First-principles data

Crystal  Symmetry  Case  experiment  Functional  Calculated bandgap energy [eV]
SbP  P-1  2D slab, layer count 2  -  HISS+SOC  0.00
Al4CuAg(11-20)  P3m1  8.5 Å thick layer  -  r2SCAN+rVV10  0.00
GdTe2  P4/nmm  (100) surface, 8.8 Å film  -  DFT-r2SCAN  0.57
AlCl3  R-3  sheet, 1 layer  -  rVV10  5.35
RuW4V5  -  (101) thin film, roughly 9 Å in thickness, corresponding to a {510} face of the cubic parent  -  HISS  0.00
Co4RhRu2  Cm  -  -  MVS  0.00
RuB  P-6m2  (11-20) surface, 8.5 Å film  -  r2SCAN+SOC  0.00
PdRbF6  R-3m  -  -  HSE03  0.00
AlGa4In3As8  Pm  -  -  DFT-PBEsol  0.00
BaCaMg2P2H2  Imma  -  -  LDA (VWN)  1.24
GeO2  Pnma  -  GeO2 (rutile, P42/mnm): band gap 4.68 eV  HSE12  5.61
AlMo2C(11-20)  R3m  4.5 Å thick layer  -  HISS  0.00
BiSc2SbO8(010)  Cmmm  6.9 Å thick layer  -  HISS  3.53
Mo3MnAl2C2  P3m1  (11-20) surface, 5.9 Å film  -  DFT-HSE06  0.00
MoReS4  Pmmn  sheet, 2 layers  -  DFT (LDA)  0.00
Mo2Ta2W5  Immm  -  -  DFT-PBEsol  0.00
RuPdGeSi  Pmn21  -  -  DFT-PBEsol  0.00
InNi2Y  P63/mmc  -  -  DFT-PBEsol  0.00
SnTi3(010)  Cmcm  5.2 Å thick layer  -  HSEsol  0.00
Ag2Pt(001)  P2/m  12.3 Å thick layer  -  r2SCAN+SOC  0.00
NiPS(010)  Pca21  11.0 Å thick layer  -  HSE12s  0.00
Ta2MgO6  C2/m  -  Ta2MgO6 (P42/mnm): optical gap 4.28 eV (at an unstated temperature, from the absorption edge in transmission, on a single crystal)  rSCAN  4.93
half-Heusler PtYbSb(110)  -  6.9 Å thick layer  -  DFT-PBEsol  0.00
InMg2N(11-20)  R-3m  4.8 Å thick layer  -  DFT-HSE06  0.00